First-principles data

BP (No. 42) by GFN1-xTB (tight binding) -> volume 16.1 Å³/atom; vs measured: BP (F-43m): volume 11.68 Å³/atom (diffraction)
diamond cubic Si (Fd-3m) by PBE -> volume 20.4 Å³/atom; vs measured: volume 20.02 Å³/atom (298 K, diffraction)
MoSe2Te2W (No. 156) by PBE+D3(BJ) -> lowest optical phonon at the zone centre (negative if imaginary) 28.98 cm⁻¹
OPb (No. 31) by r2SCAN+rVV10 -> volume 18.7 Å³/atom; vs measured: OPb (P4/nmm): volume 19.83 Å³/atom (295 K, diffraction)